Calculated properties

compound, symmetry, case, functional, result, measured
Li2LuYFe2H12, P-4m2, -, r²SCAN, formation energy from the elements -0.53 eV/atom, -
GaAlH4S2BrCl5, "P1, #1", -, r²SCAN+rVV10, V/N 21.1 Å³ per atom, -
NaSc2PS2, "P-3m1, #164", -, "r²SCAN+rVV10, without spin-orbit coupling, averaged at 300 K, over all directions", average effective mass of holes 0.44 m₀, -
pyrite-type SnO2, Pa-3, -, HSE, theoretical Eg 2.57 eV, "SnO2 (tetragonal, P42/mnm): band gap 3.6 eV"
KPo4Te3, "P4/mmm, #123", -, r²SCAN+rVV10, magnetic moment per atom 0.00 μB per atom, -
HfW3O8, "P3m1, #156", "temperature: 300, grain: 50, mass of: Hf, mass: 47.9", "Boltzmann equation in r²SCAN+U, with Hf's mass set to 47.9", "average lattice thermal conductivity at room temperature (BTE, r2SCAN+U) with the atomic mass of one element changed 18.38 W/mK; lattice thermal conductivity along the most conductive direction at room temperature from the Boltzmann transport equation (r2SCAN+U, atomic mass of one element changed) 20.72 W/mK; smallest principal value of the lattice thermal conductivity tensor at room temperature from the Boltzmann transport equation with r²SCAN+U and a modified mass for one element 13.71 W/mK; lattice thermal conductivity anisotropy ratio κ_max/κ_min at room temperature (BTE, r2SCAN+U, one element's mass changed) 1.51; average isotopically pure lattice thermal conductivity at room temperature (BTE, r2SCAN+U, atomic mass of one element modified) 18.52 W/mK; mean phonon Γ/ω at room temperature (r2SCAN+U BTE, atomic mass of one species altered) 0.87 %", -
TeO2, "P-421m, #113", -, HSE06+D3, V/N 16.6 Å³ per atom, TeO2 (P41212): volume 14.70 Å³/atom (diffraction)
ordered BeSe0.5S0.5, "P-4m2, #115", -, HSE, theoretical Eg 3.38 eV, -
Fe5AlS8, "R-3m, #166", -, r²SCAN, magnetic moment per atom 0.21 μB per atom, -
Al(SeO4)F, "C2/c, #15", -, "a calculation of effective masses (r²SCAN on HSE06's structure, without spin-orbit coupling)", "m*_DOS,e 0.57 m₀; hole density-of-states effective mass 3.33 m₀; average effective mass of holes 3.19 m₀; minimum CB to CB+1 separation ΔE_min around the CBM 0.84 eV; electron effective mass in the lightest direction 0.51 m₀; heaviest principal electron mass 0.66 m₀", -
BiTiSe2, R-3m, (01-18) surface, r²SCAN+rVV10, E_vac − EF 4.51 eV, -
MgSb2As2Te6I2, C2221, no spin, r²SCAN, V/N 34.7 Å³ per atom, -